DFT results

Compound & Space group & Case & Theory & Remark & Result & experimental value \\
\hline
Au$_{3}$Cu$_{2}$ & - & (001)-cut slab, ~13 Å slab cut parallel to the {111} planes of the tetragonal parent structure & DFT (PBEsol) & - & cell length a 3.990 Å; b 8.363 Å; average nearest-neighbor distance 2.610 Å; thickness d from the bottommost to the topmost atom 11.98 Å & - \\
MgNi3 & P-4m2 & - & DFT (r2SCAN) & - & cell length a 4.694 Å; cell length c 6.659 Å & - \\
α-quartz GeO$_{2}$ & P3$_{1}$21 & Ge-site Mn, 1 out of 9 & hybrid DFT (HSE06) & - & cell length a 5.079 Å; cell length c 5.710 Å; mean dopant-site bond length (CN = 4) 1.753 Å; ΔV/V (per-atom volumes) 0.782 % & - \\
KGaPo$_{2}$ & I4/mcm & - & hybrid DFT (HSE06) & - & cell length a 8.855 Å; cell length c 7.188 Å; D$_{calc}$ 6.208 g cm⁻³; average nearest-neighbor distance 2.965 Å; minimum distance between any two atoms 2.755 Å & - \\
Ca$_{3}$Ni$_{4}$Si$_{4}$N$_{3}$ & I4/mmm & Si-site Al (site 1 of 2), 25% Al substitution & DFT (r2SCAN) & - & cell length a 3.623 Å; cell length c 30.05 Å; mean separation between the doped site and its nearest neighbour (NN) 1.794 Å; ΔV/V (per-atom volumes) 2.092 % & - \\
Sn$_{3}$PtS$_{7}$Te & R3m & Sn-site Bi, 1 out of 6 & DFT (r2SCAN) & - & cell length a 7.642 Å; cell length c 17.69 Å; mean dopant-site bond length (CN = 6) 2.797 Å; ΔV/V (per-atom volumes) 2.120 % & - \\
YZr11 & P6/mmm & Dy substituting for Y, 1 in 4 & DFT (PBEsol) & - & cell length a 10.07 Å; cell length c 3.130 Å; mean dopant-site bond length (CN = 14) 3.382 Å; ΔV/V (per-atom volumes) -0.119 % & - \\
hexagonal Ni$_{3}$Sn & - & Sn-site Zn, 1 out of 6 & DFT (r2SCAN) & - & cell length a 5.214 Å; cell length c 4.175 Å; mean dopant-site bond length (CN = 12) 2.569 Å; ΔV/V (per-atom volumes) -1.970 % & - \\
chalcopyrite ZnSnAs2 & I-42d & Pd substituting for Zn, 1 in 8 & DFT (r2SCAN) & - & cell length a 5.861 Å; cell length c 11.79 Å; mean dopant-site bond length (CN = 4) 2.431 Å; ΔV/V (per-atom volumes) 0.028 % & - \\
CdZnSi2P4 & I-4 & Ga substituting for Zn, 1 in 5 & DFT (r2SCAN) & - & cell length a 5.524 Å; cell length c 10.53 Å; mean dopant-site bond length (CN = 4) 2.403 Å; ΔV/V (per-atom volumes) 0.059 % & - \\
Hf$_{4}$SnC$_{2}$Se & P-6m2 & Se-site S, 1 out of 4 & DFT (r2SCAN) & - & cell length a 3.381 Å; cell length c 13.33 Å; mean dopant-site bond length (CN = 6) 2.708 Å; ΔV/V (per-atom volumes) -0.745 % & - \\
Ti$_{8}$N$_{4}$O & P-4m2 & - & DFT (r2SCAN) & - & cell length a 4.191 Å; cell length c 8.515 Å & - \\
PuOCl & P4/nmm & - & DFT (PBEsol) & - & cell length a 3.926 Å; cell length c 6.685 Å; D$_{calc}$ 9.525 g cm⁻³; average nearest-neighbor distance 2.537 Å; minimum distance between any two atoms 2.288 Å & a = 4.012 Å (PbFCl type), density 8.81 g/cm³ (tetragonal, 293 K) \\
InBi & P4/nmm & In-site Zr, 1 out of 16 & DFT (PBEsol) & - & cell length a 4.962 Å; cell length c 4.659 Å; mean dopant-site bond length (CN = 12) 3.354 Å; ΔV/V (per-atom volumes) -2.092 % & - \\
Mg2Eu & P63/mmc & - & DFT (PBEsol) & - & cell length a 6.220 Å; cell length c 9.996 Å; D$_{calc}$ 3.978 g cm⁻³; average nearest-neighbor distance 3.246 Å; minimum distance between any two atoms 3.073 Å & a = 6.382, c = 10.309 Å (MgZn2 type (C14)) \\
Ca$_{2}$Ni$_{2}$GaC & Immm & - & DFT (r2SCAN) & - & cell length a 3.995 Å; b 6.080 Å; cell length c 8.789 Å & - \\
ScTe & P6$_{3}$/mmc & Sc-site Bi, 1 out of 16 & DFT (r2SCAN) & - & cell length a 4.168 Å; cell length c 13.90 Å; mean dopant-site bond length (CN = 6) 3.119 Å; ΔV/V (per-atom volumes) 2.941 % & - \\
Cs$_{2}$WO$_{2}$F$_{4}$ & C2/m & O-site N, 1 out of 8 & DFT (r2SCAN) & - & cell length a 11.13 Å; b 6.276 Å; cell length c 4.986 Å; mean separation between the doped site and its nearest neighbour (NN) 1.820 Å; ΔV/V (per-atom volumes) 1.099 % & - \\
Ba2LaRuO6 & P-1 & Br substituting for Ru, 1 in 4 & DFT (r2SCAN) & not the ground state & cell length a 6.039 Å; b 6.037 Å; cell length c 6.075 Å; mean dopant-site bond length (CN = 6) 2.003 Å; ΔV/V (per-atom volumes) 0.541 % & - \\
La$_{3}$Pt$_{4}$ & R-3 & - & DFT (r2SCAN) & - & cell length a 13.94 Å; cell length c 5.825 Å & a = 13.8, c = 5.83 Å (rhombohedral Pu3Pd4-type, hexagonal setting, powder XRD) \\
TiCr2 & Fd-3m & Ag substituting for Ti, 1 in 8 & DFT (r2SCAN) & - & cell length a 6.810 Å; mean dopant-site bond length (CN = 16) 2.874 Å; ΔV/V (per-atom volumes) 0.095 % & - \\
ordered Hf$_{1.5}$Zr$_{0.5}$Rh & P4mm & Hf-site Ta (next to 5 Hf, 4 Rh and 4 Zr), 1 out of 12 & DFT (r2SCAN) & - & cell length a 3.252 Å; cell length c 10.56 Å; mean dopant-site bond length (CN = 13) 3.040 Å; ΔV/V (per-atom volumes) -0.793 % & - \\
Mg$_{2}$SiO$_{4}$ & P-3m1 & - & DFT (r2SCAN) & - & cell length a 5.925 Å; cell length c 4.774 Å & - \\
TaPt$_{2}$ & - & (001)-cut slab, approximately 8 Å in thickness, {11-20}-oriented with respect to the parent hexagonal axes & DFT (PBEsol) & - & cell length a 4.494 Å; b 4.911 Å; average nearest-neighbor distance 2.606 Å; thickness d from the bottommost to the topmost atom 7.131 Å & - \\